DFT results

ordered W0.5Mo0.5SSe (#8), two-dimensional structure, 1 layer by HSE06@PBE -> calculated smallest direct gap 2.072 eV; vs experiment: W0.5Mo0.5SSe (alloy, P63/mmc): optical gap = 1.74 eV (nanostructure, UV-Vis absorbance)
GePd5PtSi2 (#1), point defect V_Si^{0} (next to 8 Pd and 1 Pt), 27-atom cell by r2SCAN+rVV10 -> density of states within about 0.4 eV of the Fermi level 0.334 states/eV per atom
Ir3O8Rh (#65), point defect N_O (site 2 of 3), 1 in 16 by GGA-PBEsol -> lattice constant a 6.337 Å, lattice constant b 6.351 Å, lattice constant c 6.278 Å, mean distance from the doped site to its 3 nearest neighbours 1.922 Å, change in volume per atom 0.009 %
ordered AlP0.4As0.6 (#8), (010) surface, 5.9 Å film by GGA-PBE -> calculated smallest direct gap 0.521 eV
CuAl3 (C2/m) by PET-OMAD-S (machine-learned potential) -> volume 14.7 Å³ per atom
ordered PbTe0.75S0.25 (#221) by GGA-PBEsol -> volume 31.7 Å³ per atom
N2ScY (#123) by PET-MAD-S 1.6 (machine-learned potential) (remark: without LO-TO splitting) -> highest zone-center phonon 514 cm⁻¹
ordered Ga0.5Al0.5P (#156), point defect V_Al^{0}, 36-atom cell, from the pure elements by GGA-PBEsol -> formation energy 4.85 eV
ordered Cs0.5K0.5 (#221) by r2SCAN meta-GGA -> density 1.456 g/cm³, mean distance to the nearest neighbour 5.031 Å, mean distance from Cs to its 8 nearest neighbours 5.031 Å, mean distance from K to its 8 nearest neighbours 5.031 Å
Rh, film, in (111) orientation,, about 11 Å thick by RPBE -> density of states within about 0.2 eV of the Fermi level 1.588 states/eV per atom
Cs2NaAlH6 (Fm-3m) by PET-OMat-S (machine-learned potential) -> volume 16.1 Å³ per atom
hexagonal MoTe2 by HSE06@PBE -> calculated band gap 1.06 eV; vs experiment: band gap = 1.0 eV (2H, bulk, indirect)
ordered Sc0.5Al0.5N (#160), (11-20) surface, 9.8 Å film by rSCAN (remark: doubtful: it includes the strain energy of another functional's geometry) -> surface energy 1.51 J/m²
AlCu (#59), (001) surface, 10.3 Å film by r2SCAN meta-GGA (remark: doubtful: it includes the strain energy of another functional's geometry) -> surface energy 1.48 J/m²
NNbTa (#156) by r2SCAN meta-GGA -> density of states within about 0.4 eV of the Fermi level 0.414 states/eV per atom
C49 TiSi2 (Cmcm), (001) surface, 8.9 Å film by GGA-PBE -> surface energy 1.58 J/m²
SiC (I-4m2), neutral Si vacancy, under +1% of biaxial strain in the (001) plane, 32-atom cell by RPBE -> net spin moment of the cell 2 μB, largest spin moment on one atom 0.139 μB
ordered Sn0.5Si1.5Ge3Pb (#157), point defect Pb_Si^{0} (next to 3 Ge and 1 Pb), 36-atom cell, from the pure elements by r2SCAN+rVV10 (remark: doubtful: it includes the strain energy of another functional's geometry) -> formation energy 0.01 eV
N3TiZr2 (#164) by MACE-MPA-0 (machine-learned potential) -> formation energy -1.71 eV per atom
cubic LaAlO3 (Pm-3m) by r2SCAN+D3(BJ)-ATM -> volume 10.8 Å³ per atom; vs experiment: volume = 11.11 Å³/atom (diffraction)
cubic F6K2Si, (110) surface, 8.6 Å film by r2SCAN meta-GGA -> electron affinity 0.88 eV
GeN6Si2Zn3 (#157) by GGA-PBE -> calculated band gap 0.00 eV
CdPSe3 (R-3) by LAK -> electron effective mass 0.23 electron masses
ε-Fe3N by GGA-PBE -> lattice constant a 4.655 Å, lattice constant c 4.311 Å; vs experiment: a = 4.698, c = 4.379 Å